Computed values

EAM (force field) run on hexagonal PdNi (P-6m2, hexagonal) (remark: without LO-TO splitting) finished: highest optical phonon frequency at Γ = 248 cm-1
PBEsol run on orthorhombic ordered Ta0.25Nb0.75N (Pmm2, orthorhombic), neutral vacant Ta site (VTa), 32-atom cell, μ_i = μ_i(pure element) finished: formation energy = 2.05 eV
vdW-DF-cx run on tungstenite (WS2) (P63/mmc, hexagonal), two-dimensional crystal, 2L finished: ionization potential (IP) = 5.48 eV [expt.: WS2 (R3m): ionisation energy = 5.74 eV (film, 1 layer)]
PBEsol run on Ga3Al3N2P4 (Cm) (remark: doubtful: it includes the strain energy of another functional's geometry) finished: heat of formation = -0.39 eV/atom
PBEsol run on orthorhombic TiSi(100) (Cmmm, orthorhombic), 3.6 Å slab finished: surface energy per unit area = 1.80 J m-2
PBE run on WC-type NbN (P-6m2), (11-20) surface, 8.9 Å film finished: N(E) within ~0.2 eV of E_F = 0.574 states/eV per atom
PET-OMat-S (machine-learned potential) run on rhombohedral ordered CdSe0.25Te0.75 (R3m, rhombohedral), substitutional Hg impurity at the Cd site (HgCd) (site 3 of 4), 1 out of 16 finished: substitution energy = 0.78 eV
PBE run on trigonal PdCo2(10-10) (P-3m1, trigonal), 9.1 Å slab finished: average nearest-neighbor distance = 2.435 Å, distance between the top and bottom atomic planes of the slab = 7.620 Å, shortest interatomic distance = 2.322 Å
r2SCAN run on Co2GeSi (P21), (001) surface, 17.9 Å film finished: surface energy per unit area = 2.01 J m-2
HSE06 run on MgZnO2 (R3m), (11-20) surface, 8.1 Å film finished: EA = 3.03 eV
PBEsol run on SrCd2P2, (0001) thin film, thickness ≈ 15 Å, indices referred to the ordered cell finished: ionization potential (IP) = 4.28 eV
LAK run on rhombohedral ordered AlP0.5Sb0.5(11-20) (R3m, rhombohedral), 12.4 Å slab finished: EA = 4.02 eV
MACE-MPA-0 (machine-learned potential) run on cubic CoNi3Si8 (Pm-3m, cubic), neutral vacant Si site (VSi), 24-atom cell, μ_i = μ_i(pure element) finished: formation energy = 1.14 eV
r2SCAN run on In5AlAs6 (P1), Si substituting for As (site 4 of 6), 1 in 12 finished: substitution energy = 1.87 eV
PBE run on tetragonal ordered InSb0.5P0.5 (P-4m2, tetragonal) (remark: doubtful: it includes the strain energy of another functional's geometry) finished: E_mix (ref. InP and InSb, both F-43m) = 50.57 meV atom⁻¹
PBEsol run on orthorhombic NiP(010) (Pbca, orthorhombic), 10.3 Å slab finished: work function φ = 5.13 eV